First-principles data

ZnN2O6 (No. 205), uniaxial strain ∥ [110]: -1.6%
functional: PBEsol
mean atomic volume: 11.6 A^3/atom

Eu2O2Se (No. 164), uniaxial strain ∥ [11-20]: +3%
functional: PBEsol
lattice parameter a: 3.861 Å
c: 6.894 Å
mass per unit volume: 7.581 g/cm^3
⟨dNN⟩: 2.438 Å
distance from selenium to the closest atom in its first coordination shell: 2.997 Å
distance from Se to its farthest first-shell neighbor: 3.037 Å
lab value: unstrained Eu2O2Se (P-3m1): a = 3.902 Å (single crystal, 100 K, single-crystal X-ray diffraction)

LaCoZn6 (P4/mmm)
functional: r2SCAN
remark: not the ground state
mass per unit volume: 6.875 g/cm^3
⟨dNN⟩: 2.584 Å
lattice parameter a: 4.267 Å
c: 7.829 Å
average distance from the Zn site to its 5 nearest neighbors: 2.531 Å

FeIr2Al4 (No. 131)
functional: r2SCAN
E_form: -0.66 eV atom⁻¹

Ca2NiGa3Al4 (No. 115)
functional: r²SCAN+rVV10
electronic density of states near the Fermi level (within about 0.2 eV): 0.320 states/eV per atom

AlBN2 (No. 156), +0.75% biaxial strain parallel to (0001)
functional: LDA
theoretical electronic band gap: 4.21 eV

CsK2MnSe4 (No. 121)
functional: LDA+U
highest spin moment of any atom: 3.378 μB

Ga3B5N6Sb2 (No. 6), cell parameters taken from Al3B5N6Sb2
functional: r²SCAN+rVV10
remark: doubtful: a control may not isolate what it is meant to, or may not be quite as described
electronic density of states near the Fermi level (within about 0.4 eV): 0.112 states/eV per atom